## hexagonal NaTlO (P63mc, no. 186), +1% biaxial strain in the (0001) plane, other dimensions held
PBE0@PBE results
computed smallest valence-to-conduction band gap at the same k-point: 3.361 eV

## 4H-Ge (P63/mmc)
GFN1-xTB (tight binding) results
energy relative to the P43212 phase: -145.5 meV/atom

## mitrofanovite Pt3Te4 (R-3m), +3% biaxial strain in the (0001) plane
r2SCAN+rVV10 results
volume: 24 Å³/atom
observed: unstrained Pt3Te4 (R-3m): volume 23.21 Å³/atom (diffraction)

## trigonal Au4CoAgSn6 (P3m1, no. 156)
PET-OMat-S (machine-learned potential) results
lowest optical-branch frequency at the BZ center (negative for an imaginary mode): 28.25 cm^-1

## HfWO5 (Pmn21), +1% biaxial strain in the (010) plane, other dimensions held
PBE results
computed Eg: 0.7 eV

## zinc-blende SiGe (F-43m), +5.4% shear strain between [110] and [001]
r2SCAN results
lowest optical-branch frequency at the BZ center (negative for an imaginary mode): 403.6 cm^-1
average high-frequency dielectric constant: 13.15

## monoclinic EuDyCoGe2 (C2/m, no. 12)
PBE+U results
a-axis lattice constant: 10.83 Å
lattice parameter b: 4.234 Å
c lattice constant: 10.79 Å
β angle of the conventional unit cell: 119.3 °

## rhombohedral FeCoNi6 (R-3m, no. 166)
MEAM (force field) results
elastic stiffness c11: 309.6 GPa
elastic stiffness c12: 147.6 GPa
elastic stiffness c13: 83.25 GPa
elastic stiffness c33: 371.1 GPa
elastic stiffness c44: 20.72 GPa

## L10 NiFe (P4/mmm), +1% biaxial strain in the (001) plane
PET-OMat-S (machine-learned potential) results
volume: 11 Å³/atom
observed: unstrained NiFe (P4/mmm): volume 11.49 Å³/atom (diffraction)

## Hf2Pt2Se3S5, 2D form, +3% biaxial strain in its plane
AM05 results
electron affinity (EA): 4.6 eV

## monoclinic manganese chloride (MnCl2) (C2/m, no. 12), +0.75% shear strain between [100] and [010]
LDA results
magnetic moment per atom: 0.0 μB/atom

## monoclinic NbWMoS6 (Cm, no. 8), +1% biaxial strain in the (100) plane
GFN1-xTB (tight binding) results
volume: 17 Å³/atom

## YGa7N8 (Cmmm)
SevenNet-0 (machine-learned potential) results
volume: 10 Å³/atom

## orthorhombic Mo2Se3Te (Pmn21, no. 31)
LDA results
hole eff. mass (directional harmonic avg.): 1.049 m0

## cubic indium (In) (Pm-3m, no. 221)
PBE results
electronic DOS in a window of about ±0.2 eV centered on the Fermi energy: 0.574 states/eV per atom
average vF: 12.89 10⁵ m/s
elastic stiffness c11: 70.12 GPa
elastic stiffness c12: 10.86 GPa
elastic stiffness c44: -5.93 GPa

## cubic Ag3Sn (Fm-3m, no. 225)
PBE results
volume: 20 Å³/atom
observed: Ag3Sn (Pmmn): volume 18.49 Å³/atom (diffraction)

## trigonal Sc2InN3 (P-3m1, no. 164)
r2SCAN+D3(BJ) results
static εr: 39

## SiC3 (P-4m2), +4.5% biaxial strain in the (001) plane
PET-MAD-S 1.6+D3(BJ) (machine-learned potential) results
strain energy per atom: 56.36 meV/atom
direction-averaged in-plane stress σip (positive for tension): 23.72 GPa

## tetragonal Hf2RuNi (P4/mmm, no. 123), +2% biaxial strain in the (001) plane, other dimensions held
PBE results
remark: doubtful
strain energy per atom: 16.68 meV/atom

## hexagonal CaGdNi8B2 (P6/mmm, no. 191)
PBE+U results
a-axis lattice constant: 5.013 Å
c lattice constant: 6.923 Å

## Al3As2Sb (I-4m2)
r2SCAN results
isotropic shear modulus μ (Hill approximation): 40.08 GPa
aggregate Young's modulus Y (VRH): 100.7 GPa
elastic stiffness c11: 129.6 GPa
elastic stiffness c12: 25.81 GPa
elastic stiffness c13: 50.57 GPa

## Cu2SSe (P3m1), -1% biaxial strain in the (100) plane
revPBE results
computed Eg: 0.0 eV

## Ru2Cl3I3 (Amm2)
r2SCAN results
remark: doubtful: it includes the strain energy of another functional's geometry
heat of formation: -0.5 eV per atom

## indium(I) iodide (InI), 2D form
PBE results
lowest optical-branch frequency at the BZ center (negative for an imaginary mode): 25.92 cm^-1

## orthorhombic HfZr2TiO8 (Pmm2, no. 25)
AM05 results
computed smallest valence-to-conduction band gap at the same k-point: 2.906 eV

## orthorhombic Ga4N3P (Imm2, no. 44)
HSE06@PBE results
computed Eg: 1.0 eV

## B82 Ni2In, at 16 GPa
PBE results
volume: 13 Å³/atom
observed: Ni2In (P63/mmc) at ambient pressure: volume 13.56 Å³/atom (diffraction)

## trigonal InB3N3As (P3m1, no. 156)
GFN1-xTB (tight binding) results
elastic stiffness c11: 392.7 GPa
elastic stiffness c12: 152.8 GPa
elastic stiffness c13: 7.99 GPa
elastic stiffness c33: 10.98 GPa
elastic stiffness c44: -0.75 GPa

## tetragonal copper(II) selenide (CuSe) (P4/nmm, no. 129), +0.8% uniaxial strain along [110]
r2SCAN+rVV10 results
electronic DOS in a window of about ±0.2 eV centered on the Fermi energy: 0.688 states/eV per atom
average vF: 4.599 10⁵ m/s
strain energy per atom: 0.167 meV/atom
uniaxial stress σ (positive in tension): 0.481 GPa

## orthorhombic TiTaNbN3 (Imm2, no. 44), +3.6% biaxial strain in the (010) plane, other dimensions held
LDA results
electronic DOS in a window of about ±0.2 eV centered on the Fermi energy: 0.409 states/eV per atom
strain energy per atom: 59.62 meV/atom
direction-averaged in-plane stress σip (positive for tension): 23.36 GPa

## hexagonal RbPb2PBr2 (P-6m2, no. 187), -1% biaxial strain in the (0001) plane
PET-MAD-S 1.6 (machine-learned potential) results
remark: without LO-TO splitting
highest phonon wavenumber at q = 0 (without LO–TO splitting): 227 cm^-1

## MgZn3O4 (P3m1)
PBEsol results
lowest optical-branch frequency at the BZ center (negative for an imaginary mode): 67.08 cm^-1